Calculated properties

Within DFT (PBE), HfNbCrN3 (space group P3m1) is found to have a net magnetic moment μ of 0.38 μB/atom.
Within DFT (PBE), Cr2CoGa (space group Fm-3m) is found to have an atomic volume of 12.9 Å^3/atom.
ordered Ge0.5Si0.5O2 (space group I41md) (-1% uniaxial deformation along [110]) was studied in MACE-MPA-0 (machine-learned potential), where its E_strain equals 0.650 meV/atom and its σ (uniaxial, tension positive) equals -2.323 GPa.
GeZr2O6 (space group C2) was studied in MACE-MPA-0 (machine-learned potential) (remark: without LO-TO splitting), where its ω_max(Γ) equals 840 1/cm.
Within GW (G0W0@PBE), ordered Ga0.75Al0.25P (space group Cm) (+3% isotropic strain within the (001) plane) is found to have a calculated minimum direct band gap of 1.837 eV.
Within DFT (LDA), TiSnS4 (space group P-3m1) (+2.4% isotropic strain within the (0001) plane) is found to have an E_strain of 11.45 meV/atom and an average in-plane stress (σxx + σyy)/2 (tensile > 0) of 3.742 GPa.
Within HSE06@PBE, ordered SnS1.25Se0.75 (space group R3m) (-0.75% uniaxial deformation along [1-100]) is found to have a calculated E_gap of 1.30 eV. Measurements on unstrained SnS1.25Se0.75 (alloy, P-3m1) find an optical gap of 1.71 eV (300 K, piezoreflectance).
Within DFT (PBEsol), GaInO3 (space group R32) (-1.5% uniaxial strain along [0001]) is found to have an E_strain of 1.688 meV/atom and a σ (uniaxial, tension positive) of -2.951 GPa.
epsilon-Ag3Sn (space group Pmmn) (+2.4% isotropic strain within the (001) plane) was studied in DFT (PBEsol), where its average in-plane stress (σxx + σyy)/2 (tensile > 0) equals 2.638 GPa.
K2N2O3S3 (space group Pm) was studied in DFT (PBEsol), where its crystal density equals 2.046 g/cm3, its mean nearest-neighbor separation equals 1.714 Å, its lattice parameter a equals 5.449 Å, its b equals 5.958 Å, its lattice constant c equals 6.322 Å and its β (conventional cell) equals 98.02 °.
Within DFT (PBEsol), MnGaSe2Cl (space group P2/m) (remark: not the ground state) is found to have a crystal density of 4.788 g/cm3, a mean nearest-neighbor separation of 2.523 Å, a lattice parameter a of 3.884 Å, a b of 3.593 Å, a lattice constant c of 8.021 Å and a β (conventional cell) of 99.81 °.
Within SevenNet-l3i5 (machine-learned potential), NiRhCo2 (space group P3m1) (remark: without LO-TO splitting) is found to have an ω_max(Γ) of 317 1/cm.
Within MS2, InGaAsSb (space group Pmm2) is found to have an atomic volume of 28.3 Å^3/atom.
W2C (space group P-31m) (under biaxial strain of -2.25% in the (0001) plane, other dimensions fixed) was studied in WC, where its electronic DOS in a window of about ±0.2 eV centered on the Fermi energy equals 0.563 states/eV per atom.
Within PET-OMat-S (machine-learned potential), Ca6N2PSb (space group P4/mmm) is found to have a softest optical mode frequency at q = 0 (negative if unstable) of 86.83 1/cm.
Sc2InGaO6 (space group R-3) (ordering with R-3 symmetry, 0% of pairs unlike) was studied in MACE-MPA-0 (machine-learned potential), where its relative energy vs. R3 ordering equals 4.909 meV/atom.
B6N5P (space group Cm) (+2% isotropic strain within the (010) plane) was studied in GFN1-xTB (tight binding) (remark: doubtful), where its CBM effective mass equals 3.50 m_0.
HfSiC2 (space group P63mc) was studied in DFT (r2SCAN), where its atomic volume equals 13.2 Å^3/atom.
Within SevenNet-l3i5 (machine-learned potential), HfVCSi (space group R3m) (remark: doubtful: it relaxed to a cell whose proportions differ from the given one's by over 8%) is found to have an incompressibility of 199 GPa.
Within DFT (PBEsol), In2Sc3N5 (space group C2/m) is found to have a CBM effective mass of 0.54 m_0.
Ca2CdSb (space group Amm2) was studied in PET-OMAD-S (machine-learned potential) (remark: without LO-TO splitting), where its ω_max(Γ) equals 171 1/cm.
ScInAlN3 (space group Imm2) (-1.5% uniaxial deformation along [001]) was studied in DFT (PBEsol), where its largest Sc–ligand distance in the first coordination shell equals 2.264 Å and its average lateral strain equals 0.361 %.
CSi11 (space group Cm) was studied in DFT (PBEsol), where its mean C-site bond distance (CN = 4) equals 2.035 Å.
Mn3Co3S8 (space group R-3m) (-1.2% isotropic strain within the (0001) plane) was studied in DFT (PBE), where its lattice parameter a equals 6.644 Å, its lattice constant c equals 16.78 Å, its crystal density equals 4.646 g/cm3, its mean nearest-neighbor separation equals 2.190 Å, its smallest first-neighbour distance of manganese equals 2.333 Å and its largest Mn–ligand distance in the first coordination shell equals 2.344 Å.